L10 AuCu [P4/mmm], at 3 GPa | PBE | average DOS within approximately ±0.2 eV of the Fermi level: 0.310 states/eV per atom | Fermi-surface average of vF: 10.98 10⁵ m/s
hexagonal Li3Sb [P63/mmc] | PBEsol | atomic volume: 19.2 Å³/atom [expt.: volume = 19.88 Å³/atom (diffraction)]